DFT results

orthorhombic BN in Fmm2
functional: vdW-DF-cx
computed VBM–CBM gap: 3.11 eV
experiment: BN (hexagonal, P63/mmc): band gap = 6.4 eV (approximate)

tetragonal Li2CN2 in I4/mmm, biaxial ε∥ = -3%, (001) plane
functional: HSE
computed VBM–CBM gap: 5.04 eV

tetragonal CaPd2P2 in I4/mmm
functional: LAK
computed VBM–CBM gap: 0.00 eV
experiment: band gap = 0 eV (ThCr2Si2 type, a metal, no gap)

Au5Sn in R32, +0.8% uniaxial strain along [0001]
functional: PW91
computed VBM–CBM gap: 0.00 eV
experiment: unstrained Au5Sn (R32): band gap = 0 eV (a metal, no gap)

MgZnO2 in I-42d
functional: AM05
computed VBM–CBM gap: 2.13 eV
experiment: Mg0.5Zn0.5O (alloy): band gap = 4.5 eV (film, metastable solid solution)

6H-SiC in P63mc, biaxial ε∥ = +1.6%, (11-20) plane
functional: HSE06@PBE
computed VBM–CBM gap: 2.79 eV
experiment: unstrained SiC (6H, P63mc): band gap = 3.03 eV

LiF, uniaxial ε_[001] = +3%, ε⊥ = 0
functional: GGA-PBE
computed VBM–CBM gap: 8.48 eV
experiment: unstrained LiF (rock-salt, Fm-3m): band gap = 14.0 eV (approximate)

AlAs, biaxial ε∥ = +1%, (111) plane
functional: GW (G0W0@PBEsol)
computed VBM–CBM gap: 1.90 eV
experiment: unstrained AlAs (F-43m): band gap = 2.16 eV (298 K)

cubic Be4TeSe3 in P-43m
functional: GGA-PBEsol
computed VBM–CBM gap: 1.88 eV

rock-salt MgS, at 5 GPa
functional: LDA
computed VBM–CBM gap: 2.71 eV

Ge3Si in P-4m2, -3% biaxial strain in the (001) plane
functional: PBE0
computed VBM–CBM gap: 1.26 eV

rock-salt RbBr
functional: PBE0@PBE
computed VBM–CBM gap: 6.25 eV
experiment: band gap = 7.4 eV (rocksalt)

Na3As-type Rb3Sb
functional: LDA
remark: doubtful: the gap is so narrow that the bands may be crossed or inverted
computed VBM–CBM gap: 0.05 eV
experiment: Rb3Sb (cubic, Li3Bi type, Fm-3m): band gap = 1.0 eV (p-type)

B1 RbF, at 1 GPa
functional: HSE06@PBE
computed VBM–CBM gap: 7.95 eV
experiment: RbF (Fm-3m) at ambient pressure: band gap = 10.3 eV

SrS in Fm-3m, on the lattice of BaS
functional: GGA-PBE
computed VBM–CBM gap: 2.62 eV
experiment: unstrained SrS (Fm-3m): band gap = 4.1 eV

trigonal AgCuGa in P3m1
functional: WC
computed VBM–CBM gap: 0.00 eV